Formula	Space group	Case	Theory	Density of states N(E) averaged over approximately EF ± 0.2 eV [states/eV per atom]	Fermi-surface average of vF [10⁵ m/s]	Spin polarization near the Fermi level [%]	Largest atomic spin magnetic moment [Bohr magnetons]	Total energy per atom referenced to zero strain [meV atom⁻¹]	τ_shear [GPa]	experiment
hcp Co	P63/mmc	[1-100]–[0001] shear strain: +3%	rMS-RPBEl	0.843	3.498	-66.48	1.721	2.895	2.880	unstrained Co (P63/mmc): ordered moment = 1.71 μB (powder, for Co)